{"formula": "Mo1 Te4 W1", "sg": "P-6m2", "xc": "PBE+rVV10L", "computed min. direct gap [eV]": 0.940}
{"formula": "B1 zinc(II) oxide", "case": "(001) plane strained biaxially by +0.5%", "experiment": "unstrained ZnO (P63mc): band gap 3.4 eV (0 K)", "xc": "HSE", "computed min. direct gap [eV]": 3.863}
{"formula": "Ge3Hf3N8", "sg": "Pm", "xc": "LDA", "computed min. direct gap [eV]": 1.396}
{"formula": "B-niobia", "sg": "C2/c", "experiment": "Nb2O5 (orthorhombic, Pbam): band gap 3.5 eV", "xc": "GLLB-SC", "computed min. direct gap [eV]": 4.957}
{"formula": "cubic perovskite lanthanum aluminum oxide", "case": "biaxially strained by -2.25% in the (001) plane, cell otherwise fixed", "experiment": "unstrained LaAlO3 (perovskite, R-3c): band gap 5.6 eV", "xc": "HSE06@PBE", "computed min. direct gap [eV]": 5.175}
{"formula": "As2 Pb1 Sn1", "sg": "R3m", "xc": "revPBE+D3(BJ)", "computed min. direct gap [eV]": 0.422}
{"formula": "SrCaZr2O6", "sg": "Imm2", "case": "at 10 GPa", "xc": "PBE0@PBE", "computed min. direct gap [eV]": 6.504}
{"formula": "Al4 As1 P1 Sb2", "sg": "Cm", "case": "biaxially strained by +2% in the (100) plane, cell otherwise fixed", "xc": "HSE06@PBE", "computed min. direct gap [eV]": 0.915}
{"formula": "W4S5Se3", "sg": "P1", "xc": "LDA", "computed min. direct gap [eV]": 1.064}
{"formula": "Ge1 O8 Si1 Sn2", "sg": "Pmmm", "xc": "LDA", "computed min. direct gap [eV]": 0.647}
{"formula": "rutile TiO2", "sg": "P42/mnm", "experiment": "smallest direct gap 3.2 eV (rutile)", "xc": "r²SCAN", "computed min. direct gap [eV]": 2.192}
{"formula": "C1 Pb1 S1 Si1", "case": "two-dimensional (2D) nanosheet", "xc": "WC", "computed min. direct gap [eV]": 0.553}
{"formula": "LiSe2NbO7", "sg": "Cmcm", "xc": "vdW-DF-cx", "computed min. direct gap [eV]": 2.369}
{"formula": "hexagonal zinc telluride", "sg": "P63mc", "case": "(0001) plane strained biaxially by +1%", "experiment": "ZnTe (P63mc): band gap 2.3 eV (nanostructure, micro-photoluminescence of single nanowires at room temperature)", "xc": "GGA-PBEsol", "computed min. direct gap [eV]": 1.013}
{"formula": "Sc2Ge2Te5", "sg": "P-3m1", "case": "-1.2% uniaxial strain along [11-20]", "xc": "HSEsol", "computed min. direct gap [eV]": 1.014}
{"formula": "Al3 As4 Ga1", "sg": "Cm", "case": "shear strain of +1.5% between the [001] and [010] directions", "experiment": "unstrained Ga0.25Al0.75As (alloy, F-43m): smallest direct gap 2.42 eV (300 K, Schottky barrier photoresponse)", "xc": "GLLB-SC", "computed min. direct gap [eV]": 1.778}